Compound, Space group, Case, Functional, Remark, Result, expt.
CaCdSi2N4, "I-4, #82", -, PBEsol+U, -, mean electronic relative permittivity 5.584; long-wavelength refractive index (mean over directions) 2.363; birefringence (extraordinary less ordinary index) -0.053, -
CaIrGe2, R-3m, -, GGA-PBEsol, -, bulk modulus 87 GPa, -
AlN, Fm-3m, -2.4% biaxial strain in the (001) plane, HSE, -, calculated smallest direct gap 7.474 eV, "AlN (F-43m): smallest direct gap 5.93 eV (film, spectroscopic ellipsometry)"
NaCaLaCl6, "P3, #143", -, PET-MAD-S 1.6 (machine-learned potential), -, shear modulus (Hill average) 19.24 GPa; Young's modulus (Hill average) 49.99 GPa; elastic constant C11 61.96 GPa; elastic constant C12 25.95 GPa; elastic constant C13 33.74 GPa; elastic constant C33 63.72 GPa, -
Pd3CuZn2, "P4/mmm, #123", -, MACE-MPA-0 (machine-learned potential), without LO-TO splitting, highest zone-center phonon 187 cm⁻¹, -
ZrAgAl, "P-6m2, #187", "+1.5% uniaxial strain along [0001], other dimensions held", HSE, -, calculated band gap 0.00 eV, -
BaAg2SiTeS2Se, "Cm, #8", -, BLYP, doubtful: this method may have relaxed the cell to another structure than the given one, hole mass (harmonic mean over directions) 0.949 m_e, -
Cs3Au2Cl2Br3, "I4/mmm, #139", -, r²SCAN, -, highest zone-centre vibration of the computed cell 175.7 cm⁻¹, -
wurtzite cadmium(II) oxide, -, +1.5% biaxial strain in the (10-10) plane, DFT-LDA, -, "energy relative to the unstrained cell 1.526 meV/atom; mean in-plane stress, positive in tension 1.057 GPa", -
Fe3Co4Ge, "P4/mmm, #123", at 4 GPa, HSE, -, magnetic moment 2.00 μB per atom, -
TaCu3, "P4/mmm, #123", -, r²SCAN, -, density of states within about 0.2 eV of the Fermi level 0.625 states/eV per atom; mean Fermi velocity 4.945 10⁵ m/s, -
ordered Ga1.5Al0.5NP, "Cm, #8", -0.75% uniaxial strain along [010], r²SCAN, without LO-TO splitting, highest zone-center phonon 571 cm⁻¹, -